DFT results

PET-MAD-S 1.6 (machine-learned potential) run on ordered AlAs₀.₈Sb₀.₂ (#44), +1.2% biaxial strain parallel to (001) finished: strain-induced change in total energy = 2.121 meV/atom, mean biaxial stress (tension positive) = 1.145 GPa
DFT-HSE06 run on CrGa (Fd-3m) finished: volume per atom = 15.8 A^3/atom [observed: CrGa (R-3m): volume = 13.78 Å³/atom (diffraction)]
HSE12 run on NaICl₂ (#194) finished: theoretical lowest direct band-gap energy E_dir = 3.015 eV, reciprocal of the direction-averaged inverse hole effective mass = 1.328 m_0
DFT-PBEsol run on Ba₃Ti₂O₇ (#44), biaxially strained by -3% in the (010) plane, cell otherwise fixed finished: strain-induced change in total energy = 27.51 meV/atom, mean biaxial stress (tension positive) = -11.47 GPa
vdW-DF2 run on Sn₄Ge₅Si₅ (#160) finished: volume per atom = 28.1 A^3/atom
GLLB-SC run on TlLi₂BiCl₆ (#148), P = 1 GPa finished: theoretical band gap = 5.22 eV
rev-vdW-DF2 run on GeSb4S7 (P-3m1) finished: CBM effective mass = 0.20 m_0
DFT-r2SCAN run on Au₄Ag₂Cd₃ (#12), -2.4% biaxial strain parallel to (010) (remark: doubtful) finished: strain-induced change in total energy = 9.251 meV/atom
HSE06+D3 run on C₁₀H₁₄O₄Pt (#2) finished: lattice constant a = 5.792 angstrom, b-axis lattice constant = 6.886 angstrom, lattice constant c = 7.891 angstrom, theoretical density = 2.409 g/cc, average distance from each atom to its closest neighbor = 1.171 angstrom, minimum first-shell distance around Pt = 1.982 angstrom [observed: a = 5.724, b = 7.075, c = 7.942 Å (single crystal, 200 K, single-crystal X-ray diffraction, on the paper's own axes)]
DFT-r2SCAN run on HfNiSi₃ (#10), -1.6% biaxial strain parallel to (100) finished: electronic density of states near the Fermi level (within about 0.2 eV) = 0.168 states/eV per atom, strain-induced change in total energy = 8.511 meV/atom, mean biaxial stress (tension positive) = -5.855 GPa
AM05 run on Ru₁₃Sn₃ (#221) finished: magnetization M = 0.40 Bohr magnetons per atom
rev-vdW-DF2 run on Ca₄Sb₂S (#139) finished: CBM effective mass = 0.28 m_0